Computed values

r2SCAN+rVV10 gives TaVGe in P-62m a density of states within about 0.2 eV of the Fermi level of 0.244 states/eV per atom, a spin polarisation near the Fermi level of -23.72 %, a largest spin moment on one atom of 1.336 μB and an energy relative to the P4/nmm structure of 1.07 meV/atom.

vdW-DF2 gives PdYP in P6₃/mmc, no. 194 (+3% biaxial strain in the (0001) plane) (remark: doubtful) a density of states within about 0.2 eV of the Fermi level of 0.291 states/eV per atom.

PBEsol predicts that Ru₃Pt₃GeSi₂ in P-62m, no. 189 has a density of states within about 0.2 eV of the Fermi level of 0.802 states/eV per atom.

OFR2 predicts that Co₂Mn₂YLaP₄ in C222, no. 21 has a density of states within about 0.2 eV of the Fermi level of 0.443 states/eV per atom.

PBEsol predicts that MoTa₃ in P2/m, no. 10 has a density of states within about 0.2 eV of the Fermi level of 1.027 states/eV per atom, a mean Fermi velocity of 4.684 10⁵ m/s, a Drude plasma energy (mean over directions) of 7.256 eV and a resistivity times mean free path, ρλ (mean over directions) of 5.849 10⁻¹⁶ Ω m².

rSCAN gives Cu3Au-type Pt₃Ti (remark: doubtful) a density of states within about 0.2 eV of the Fermi level of 0.368 states/eV per atom.

rev-vdW-DF2 predicts that MoZrSe₂Te₂ in P-6m2, no. 187 has a density of states within about 0.2 eV of the Fermi level of 0.668 states/eV per atom.

r2SCAN predicts that NbO in Pm-3m, no. 221 has a density of states within about 0.2 eV of the Fermi level of 0.340 states/eV per atom, a Drude plasma energy (mean over directions) of 5.350 eV and a resistivity times mean free path, ρλ (mean over directions) of 11.32 10⁻¹⁶ Ω m².

HSEsol gives CoPtSi in F-43m, no. 216 (on the lattice of PtPdSi) a density of states within about 0.2 eV of the Fermi level of 0.414 states/eV per atom, a spin polarisation near the Fermi level of -23.03 % and a largest spin moment on one atom of 1.687 μB.

LDA (VWN) gives AgCuScY in F-43m, no. 216 (on the lattice of YScAuAg) a density of states within about 0.2 eV of the Fermi level of 0.717 states/eV per atom and a mean Fermi velocity of 4.254 10⁵ m/s.

HSE06 gives Fe₃MoSi₂ in P4/mmm, no. 123 (+1.6% uniaxial strain along [001]) a density of states within about 0.2 eV of the Fermi level of 0.268 states/eV per atom, an energy relative to the unstrained cell of 3.761 meV/atom and a uniaxial stress, positive in tension of 6.832 GPa.

LDA gives AlGa₂ZnBa in I-4m2, no. 119 (-1% uniaxial strain along [001]) a density of states within about 0.2 eV of the Fermi level of 0.329 states/eV per atom, an energy relative to the unstrained cell of 0.531 meV/atom and a uniaxial stress, positive in tension of -0.733 GPa.

LDA gives MnSb₂ in I4/mcm, no. 140 a density of states within about 0.2 eV of the Fermi level of 0.568 states/eV per atom and a largest spin moment on one atom of 3.242 μB. Experiment gives MnSb2 (Pnnm) an ordered moment of 2.7 μB (for Mn, 4 K, powder neutron diffraction).

PBEsol gives In₂NAs in P3m1, no. 156 (+3% biaxial strain in the (10-10) plane, other dimensions held) a density of states within about 0.2 eV of the Fermi level of 0.213 states/eV per atom, a mean Fermi velocity of 3.353 10⁵ m/s, a Drude plasma energy (mean over directions) of 2.306 eV, a resistivity times mean free path, ρλ (mean over directions) of 44.79 10⁻¹⁶ Ω m², an energy relative to the unstrained cell of 20.09 meV/atom and a mean in-plane stress, positive in tension of 4.653 GPa.

r2SCAN-L predicts that NiCu2Pt in P4/mmm has a density of states within about 0.2 eV of the Fermi level of 1.179 states/eV per atom and a mean Fermi velocity of 2.807 10⁵ m/s.

vdW-DF-cx predicts that Cd₃BaTe₄ in P4/mmm, no. 123 has a density of states within about 0.2 eV of the Fermi level of 0.478 states/eV per atom.

HSE06 predicts that Nb in Im-3m, no. 229 (+1.5% uniaxial strain along [001], other dimensions held) has a density of states within about 0.2 eV of the Fermi level of 1.264 states/eV per atom and a mean Fermi velocity of 6.632 10⁵ m/s.

PBEsol predicts that W₂TaMo₂N₅ in P3m1, no. 156 has a density of states within about 0.2 eV of the Fermi level of 0.439 states/eV per atom, a shear modulus (Hill average) of 186.2 GPa, a Young's modulus (Hill average) of 480.1 GPa, an elastic constant C11 of 654.6 GPa, an elastic constant C12 of 202.3 GPa and an elastic constant C13 of 240.4 GPa.

HSE06 predicts that MoTiAl2 in P4/mmm has a density of states within about 0.2 eV of the Fermi level of 0.467 states/eV per atom and a mean Fermi velocity of 4.611 10⁵ m/s.

r2SCAN predicts that AuSc₂Mg in P4/mmm, no. 123 has a density of states within about 0.2 eV of the Fermi level of 0.731 states/eV per atom, a mean Fermi velocity of 3.717 10⁵ m/s, a Drude plasma energy (mean over directions) of 4.241 eV, a Drude plasma energy (in the basal plane) of 4.628 eV, a Drude plasma energy (along c) of 3.334 eV and a resistivity times mean free path, ρλ (mean over directions) of 12.66 10⁻¹⁶ Ω m².

LDA predicts that PdAg₃ in I4/mmm, no. 139 (on the lattice of Ag3Cu) has a density of states within about 0.2 eV of the Fermi level of 0.296 states/eV per atom and a mean Fermi velocity of 10.23 10⁵ m/s.

WC predicts that AlHg₃La in I4mm, no. 107 (+1% biaxial strain in the (001) plane, other dimensions held) has a density of states within about 0.2 eV of the Fermi level of 0.439 states/eV per atom.

LDA predicts that CuAgBa₂ in R3m, no. 160 (-2% biaxial strain in the (11-20) plane) has a density of states within about 0.2 eV of the Fermi level of 0.531 states/eV per atom, a mean Fermi velocity of 4.436 10⁵ m/s, an energy relative to the unstrained cell of 3.339 meV/atom and a mean in-plane stress, positive in tension of -0.778 GPa.

HSE12 predicts that ThCr2Si2-type Co₂SrSi₂ has a density of states within about 0.2 eV of the Fermi level of 0.180 states/eV per atom.

r2SCAN gives InZrHf in P4/nmm, no. 129 a density of states within about 0.2 eV of the Fermi level of 0.819 states/eV per atom.

LDA gives MgRh2NiC in P4/mmm (-2.4% biaxial strain in the (110) plane) a density of states within about 0.2 eV of the Fermi level of 0.272 states/eV per atom, an energy relative to the unstrained cell of 16.94 meV/atom and a mean in-plane stress, positive in tension of -9.629 GPa.

LDA predicts that delafossite CoPdO₂ has a density of states within about 0.2 eV of the Fermi level of 0.168 states/eV per atom and a mean Fermi velocity of 5.123 10⁵ m/s.

BEEF-vdW predicts that TaNbVN3 in P-6 has a density of states within about 0.2 eV of the Fermi level of 0.266 states/eV per atom.

r2SCAN predicts that ZnAg₂Pd₂ in I4/mmm, no. 139 has a density of states within about 0.2 eV of the Fermi level of 0.231 states/eV per atom.

HSEsol predicts that antiperovskite MgCo₃C has a density of states within about 0.2 eV of the Fermi level of 0.635 states/eV per atom, a spin polarisation near the Fermi level of -58.82 % and a largest spin moment on one atom of 1.603 μB.

BEEF-vdW gives Sc₂As in P4/nmm, no. 129 a density of states within about 0.2 eV of the Fermi level of 0.818 states/eV per atom.

SCAN gives AuPtRhMg in Pmmm, no. 47 a density of states within about 0.2 eV of the Fermi level of 0.925 states/eV per atom and a mean Fermi velocity of 3.980 10⁵ m/s.